At the PBE level, LiFeP₂O₇ (P2₁, monoclinic) (remark: not the ground state) shows an a-axis lattice constant of 4.923 Å, a cell length b of 8.237 Å, a unit-cell edge length c of 7.042 Å, a density of 2.906 g/cm^3, a mean nearest-neighbour distance of 1.613 Å and a β angle of the conventional unit cell of 108.7 °. Experiment gives LiFeP2O7 (P21) a = 4.809, b = 8.057, c = 6.928 Å (neutron powder diffraction, on the paper's own axes).

According to PBE, Hf3Ti4N7 (R-3m) (-0.8% biaxial strain in the (0001) plane) has an a-axis lattice constant of 3.077 Å, a unit-cell edge length c of 53.33 Å, a density of 9.396 g/cm^3, a mean nearest-neighbour distance of 2.177 Å, a min. Ti–1NN distance of 2.141 Å and a largest Ti–ligand distance in the first coordination shell of 2.166 Å.

According to PBEsol, Pt₂PdNiSi₄ (Pm, monoclinic) (-1% biaxial strain in the (100) plane) has an a-axis lattice constant of 5.493 Å, a cell length b of 3.489 Å, a unit-cell edge length c of 5.812 Å, a density of 9.953 g/cm^3, a mean nearest-neighbour distance of 2.365 Å and a min. Si–1NN distance of 2.333 Å.

According to r2SCAN+rVV10, hexagonal BN (-0.5% biaxial strain in the (0001) plane) has an a-axis lattice constant of 2.489 Å, a unit-cell edge length c of 6.525 Å, a density of 2.355 g/cm^3, a mean nearest-neighbour distance of 1.437 Å, a min. B–1NN distance of 1.437 Å and a largest B–ligand distance in the first coordination shell of 1.437 Å. Experiment gives unstrained BN (hexagonal, P63/mmc) a = 2.5, c = 6.66 Å (298 K) and a density of 2.25 g/cm³ (theoretical).

According to PBE, HgZn3S4 (P3m1) (+0.75% biaxial strain in the (0001) plane) has an a-axis lattice constant of 3.958 Å, a unit-cell edge length c of 12.95 Å, a density of 4.960 g/cm^3, a mean nearest-neighbour distance of 2.385 Å, a min. S–1NN distance of 2.349 Å and a largest S–ligand distance in the first coordination shell of 2.552 Å.

At the LDA level, Ni₄Al₂BiSb (Pm, monoclinic) (-0.5% uniaxial strain along [001]) shows an a-axis lattice constant of 5.243 Å, a cell length b of 3.844 Å, a unit-cell edge length c of 5.728 Å, a density of 8.911 g/cm^3, a mean nearest-neighbour distance of 2.447 Å and a min. Ni–1NN distance of 2.377 Å.

According to PBEsol, TaAs (I4₁md, tetragonal) has an a-axis lattice constant of 3.432 Å, a unit-cell edge length c of 11.60 Å, a density of 12.44 g/cm^3, a mean nearest-neighbour distance of 2.597 Å, a min. As–1NN distance of 2.597 Å and a largest As–ligand distance in the first coordination shell of 2.607 Å. Experimentally, TaAs (I41md) has a = 3.435, c = 11.641 Å (body-centered tetragonal).

At the PBE level, Hf₅NbC₃N₃ (P3m1, trigonal) (+1% biaxial strain in the (0001) plane) shows an a-axis lattice constant of 3.265 Å, a unit-cell edge length c of 15.71 Å, a density of 12.17 g/cm^3, a mean nearest-neighbour distance of 2.285 Å, a min. N–1NN distance of 2.283 Å and a largest N–ligand distance in the first coordination shell of 2.328 Å.

At the PBE+D3(BJ) level, Mo₃WS₈ (Pmm2, orthorhombic) (+1.6% biaxial strain in the (010) plane) shows an a-axis lattice constant of 3.200 Å, a cell length b of 12.02 Å, a unit-cell edge length c of 5.543 Å, a density of 5.670 g/cm^3, a mean nearest-neighbour distance of 2.411 Å and a min. Mo–1NN distance of 2.410 Å.

At the PBEsol level, FeSi-type OsSi (P2₁3, cubic) shows an a-axis lattice constant of 4.749 Å, a density of 13.54 g/cm^3 and a mean nearest-neighbour distance of 2.380 Å. In the lab, it shows a = 4.729 Å and a density of 13.704 g/cm³ (X-ray).

According to PBE, BaPbSn₂O₆ (P4/mmm, tetragonal) (+0.8% biaxial strain in the (001) plane) has an a-axis lattice constant of 4.192 Å, a unit-cell edge length c of 8.267 Å, a density of 7.748 g/cm^3, a mean nearest-neighbour distance of 2.249 Å, a min. Sn–1NN distance of 2.044 Å and a largest Sn–ligand distance in the first coordination shell of 2.096 Å.

At the r²SCAN level, HfTiSi₂O₈ (Pmmm, orthorhombic) (-1.5% biaxial strain in the (010) plane) shows an a-axis lattice constant of 2.844 Å, a cell length b of 6.347 Å, a unit-cell edge length c of 6.307 Å, a density of 5.989 g/cm^3, a mean nearest-neighbour distance of 1.834 Å and a min. Ti–1NN distance of 1.856 Å.

At the PBE+U level, Ag₅NiF₈ (R3̄m, rhombohedral) shows an a-axis lattice constant of 6.803 Å and a unit-cell edge length c of 17.28 Å.

According to PBEsol, ferroelectric LiTaO3 (R3c) has an a-axis lattice constant of 5.144 Å, a unit-cell edge length c of 13.78 Å, a density of 7.442 g/cm^3, a mean nearest-neighbour distance of 1.945 Å, a min. Ta–1NN distance of 1.922 Å and a largest Ta–ligand distance in the first coordination shell of 2.058 Å. Measurements on it find a = 5.151, c = 13.773 Å (single crystal, 298 K, near-stoichiometric composition) and a density of 7.45 g/cm³ (3m, single crystal).

At the PBEsol level, Ga3InN4 (P3m1) shows an a-axis lattice constant of 3.264 Å, a unit-cell edge length c of 10.71 Å, a density of 6.384 g/cm^3 and a mean nearest-neighbour distance of 1.963 Å.

According to PBE+U, EuZnAs (P2₁3, cubic) has an a-axis lattice constant of 6.756 Å.

At the r²SCAN level, LuGe₂ (Cmmm, orthorhombic) shows an a-axis lattice constant of 3.876 Å, a cell length b of 15.74 Å, a unit-cell edge length c of 3.943 Å, a density of 8.841 g/cm^3, a mean nearest-neighbour distance of 2.732 Å and a min. Ge–1NN distance of 2.520 Å.

At the PBE level, Tm₂NiAl₁₂ (P4/nbm, tetragonal) shows an a-axis lattice constant of 5.855 Å and a unit-cell edge length c of 16.18 Å.

At the PBEsol level, PtFeNi₆ (Fm3̄m, cubic) shows an a-axis lattice constant of 7.100 Å, a density of 11.19 g/cm^3, a mean nearest-neighbour distance of 2.510 Å, a min. Ni–1NN distance of 2.510 Å and a largest Ni–ligand distance in the first coordination shell of 2.510 Å.

According to PBE, Nd₂Co₅Zn₂ (R3̄m, rhombohedral) has an a-axis lattice constant of 5.131 Å and a unit-cell edge length c of 37.24 Å.

At the PBEsol level, Ru2IrAg (Pmm2) (-0.5% biaxial strain in the (001) plane) shows an a-axis lattice constant of 2.699 Å, a cell length b of 17.62 Å, a unit-cell edge length c of 4.793 Å, a density of 14.63 g/cm^3, a mean nearest-neighbour distance of 2.628 Å and a min. Ru–1NN distance of 2.577 Å.

At the PBE level, Ge2HfSiN4O2 (P1) (+1% uniaxial strain along [010]) shows an a-axis lattice constant of 5.211 Å, a cell length b of 5.769 Å, a unit-cell edge length c of 5.711 Å, a density of 4.814 g/cm^3, a mean nearest-neighbour distance of 1.770 Å and a min. Ge–1NN distance of 1.789 Å.

According to PBE, Pd₃V₂Sb₄ (P6₃/mmc, hexagonal) has an a-axis lattice constant of 8.635 Å and a unit-cell edge length c of 5.479 Å.

At the PBEsol level, edgarbaileyite (Hg₆Si₂O₇) shows an a-axis lattice constant of 11.79 Å, a cell length b of 7.615 Å, a unit-cell edge length c of 6.043 Å, a density of 9.012 g/cm^3, a mean nearest-neighbour distance of 1.838 Å and a β angle of the conventional unit cell of 111.3 °. In the lab, it shows a = 11.755, b = 7.678, c = 5.991 Å (single crystal, single-crystal X-ray diffraction, on the paper's own axes) and a density of 9.4 g/cm³ (edgarbaileyite, directly measured).

According to PBEsol, Sc6InN7 (R-3m) has an a-axis lattice constant of 3.188 Å, a unit-cell edge length c of 54.34 Å, a density of 5.026 g/cm^3, a mean nearest-neighbour distance of 2.242 Å, a min. Sc–1NN distance of 2.220 Å and a largest Sc–ligand distance in the first coordination shell of 2.249 Å.

According to PBE, Sm₂CoZn₄Sn (Cmcm, orthorhombic) has an a-axis lattice constant of 4.413 Å, a cell length b of 16.05 Å and a unit-cell edge length c of 9.038 Å.

According to PBE, AlTaO4 (C2/m) (-0.5% uniaxial strain along [010]) has an a-axis lattice constant of 12.29 Å, a cell length b of 3.793 Å, a unit-cell edge length c of 6.521 Å, a density of 6.239 g/cm^3, a mean nearest-neighbour distance of 1.878 Å and a min. Ta–1NN distance of 1.822 Å. In experiments on AlTaO4 (C2/m), a = 12.135, b = 3.776, c = 6.449 Å (database entry for the structure in Z. Anorg. Allg. Chem. 596, on the paper's own axes). In experiments on unstrained AlTaO4 (alumotantite, Pbcn), the density is 7.47 g/cm³.

According to LDA, defect chalcopyrite CdAl₂Te₄ (-1.5% biaxial strain in the (001) plane) has an a-axis lattice constant of 5.952 Å, a unit-cell edge length c of 11.88 Å, a density of 5.341 g/cm^3, a mean nearest-neighbour distance of 2.629 Å, a min. Al–1NN distance of 2.605 Å and a largest Al–ligand distance in the first coordination shell of 2.619 Å. When unstrained CdAl2Te4 (I-4) is measured, a = 6.011, c = 12.21 Å (powder). When unstrained CdAl2Te4 (defect chalcopyrite, I-4) is measured, the density is 5.1 g/cm³ (structure uncertain).

At the r²SCAN level, TaNb2N3 (P-3m1) shows an a-axis lattice constant of 3.123 Å, a unit-cell edge length c of 7.622 Å, a density of 10.55 g/cm^3, a mean nearest-neighbour distance of 2.194 Å, a min. Nb–1NN distance of 2.214 Å and a largest Nb–ligand distance in the first coordination shell of 2.228 Å.

According to r²SCAN, In4AlP2Sb3 (Imm2) has an a-axis lattice constant of 4.379 Å, a cell length b of 4.409 Å, a unit-cell edge length c of 30.99 Å, a density of 5.070 g/cm^3, a mean nearest-neighbour distance of 2.661 Å and a min. Al–1NN distance of 2.485 Å.

According to PBE, Ge₂N₂O (Imm2, orthorhombic) (+1.5% uniaxial strain along [010]) has an a-axis lattice constant of 3.103 Å, a cell length b of 9.468 Å, a unit-cell edge length c of 4.901 Å, a density of 4.365 g/cm^3, a mean nearest-neighbour distance of 1.811 Å and a min. Ge–1NN distance of 1.786 Å.

According to PBE, NbAsI (Cm, monoclinic) (-3% uniaxial strain along [100]) has an a-axis lattice constant of 18.92 Å, a cell length b of 3.613 Å, a unit-cell edge length c of 6.929 Å, a density of 6.203 g/cm^3, a mean nearest-neighbour distance of 2.624 Å and a min. Nb–1NN distance of 2.474 Å.